Simulation summary

- SnC (P3m1): rev-vdW-DF2 volume 16.7 A^3/atom
- WC-type MoN: GGA-PBE volume 10.2 A^3/atom [experimental value: MoN (P63mc): volume = 10.01 Å³/atom (diffraction)]
- intermetallic Mo4Co3Ni5Sn4 (P-43m): SevenNet-0 (machine-learned potential) volume 14.5 A^3/atom
- hafnium niobium nitride (HfNbN2) (P-6m2): PET-OMAD-S (machine-learned potential) volume 10.9 A^3/atom
- LiMnO4P (P-42c): GGA-PBEsol volume 12.5 A^3/atom [experimental value: LiMnO4P (Pnma): volume = 10.81 Å³/atom (diffraction)]
- C3Hf4N3Zr2 (Cm), (010) in-plane biaxial strain of -1.2%: MACE-MPA-0 (machine-learned potential) volume 12.0 A^3/atom
- MgSiO3 (R3c): rigid-ion Morse (force field) volume 8.9 A^3/atom [experimental value: MgSiO3 (Pbca): volume = 10.40 Å³/atom (diffraction)]
- tin oxide (SnO2) (P6422): PET-OMat-S (machine-learned potential) volume 23.2 A^3/atom [experimental value: SnO2 (P42/mnm): volume = 11.91 Å³/atom (diffraction)]
- lanthanum iridium germanide (LaIr3Ge2) (P6/mmm), ε_[1-100] = +3%, uniaxial: GGA-PBEsol volume 17.7 A^3/atom
- rock-salt GeSe (Fm-3m), at 1 GPa: GGA-PBEsol volume 21.1 A^3/atom [experimental value: GeSe (Pnma) at ambient pressure: volume = 22.91 Å³/atom (diffraction)]
- intermetallic NbMo (Cmmm): LDA volume 16.0 A^3/atom
- vanadium manganese silicide (V5Mn5Si6) (P31m): MACE-MPA-0 (machine-learned potential) (remark: not the ground state) volume 12.5 A^3/atom
- zinc vanadium oxide (ZnV2O6) (C2), under 10 GPa pressure: LDA volume 9.7 A^3/atom [experimental value: ZnV2O6 (C2) at ambient pressure: volume = 11.07 Å³/atom (diffraction)]
- ZnTe (F-43m), +0.8% biaxial strain in the (001) plane: PET-OMat-S (machine-learned potential) volume 29.7 A^3/atom [experimental value: unstrained ZnTe (F-43m): volume = 28.08 Å³/atom (diffraction)]
- BNaS2 (R3m): GGA-PBE volume 18.1 A^3/atom [experimental value: BNaS2 (R-3c): volume = 20.65 Å³/atom (diffraction)]
- potassium antimonide (KSb2) (C2/m): GGA-PBE volume 39.5 A^3/atom
- CdSeTe3Zn3 (Pmm2): MACE-MPA-0 (machine-learned potential) volume 29.8 A^3/atom
- GeHfO8Zr2 (I-4): MACE-MPA-0 (machine-learned potential) volume 11.3 A^3/atom
- orthorhombic PtSi (Pnma): GGA-PBE volume 15.4 A^3/atom [experimental value: volume = 14.79 Å³/atom (diffraction)]
- cubic perovskite CrO3Sr (Pm-3m): PET-OMat-S (machine-learned potential) volume 11.6 A^3/atom
- titanium sulfide (TiS2) (P42/nmc), under 4 GPa pressure: MACE-MPA-0 (machine-learned potential) (remark: doubtful) volume 17.0 A^3/atom [experimental value: TiS2 (C2/m) at ambient pressure: volume = 39.12 Å³/atom (diffraction)]
- Heusler Fe2SnTi, (001) in-plane biaxial strain of -2.4%: r²SCAN volume 13.0 A^3/atom [experimental value: unstrained Fe2SnTi (Fm-3m): volume = 13.96 Å³/atom (diffraction)]
- AlGaN2 (P3m1), -1.5% uniaxial strain along [1-100]: GGA-PBE volume 11.1 A^3/atom
- chalcopyrite P2SiZn: PET-OMAD-S (machine-learned potential) volume 18.7 A^3/atom
- AsGa5P4 (Imm2): GGA-PBE volume 21.4 A^3/atom
- GeSi4Sn3 (Cmm2), (001) in-plane biaxial strain of +0.8%: GFN1-xTB (tight binding) volume 25.8 A^3/atom
- CaTa2O6 (P42/mnm): GGA-PBE volume 12.9 A^3/atom [experimental value: CaTa2O6 (Pnma): volume = 12.41 Å³/atom (diffraction)]
- tantalum platinum sulfide (TaPtS4) (P2/m): PBE+D3(BJ) volume 19.1 A^3/atom
- cobalt platinum nickel silicide (CoPt3Ni2Si3) (I-4m2): GGA-PBEsol volume 14.2 A^3/atom
- Ge2O6ScTa (Fm-3m): GGA-PBEsol volume 12.7 A^3/atom
- B1 CTa: optB86b-vdW volume 11.1 A^3/atom [experimental value: volume = 11.04 Å³/atom (diffraction)]
- magnesium cadmium zinc oxide (Mg6CdZnO8) (P4/mmm), (001) in-plane biaxial strain of +0.75%: PET-MAD-S 1.6 (machine-learned potential) volume 10.1 A^3/atom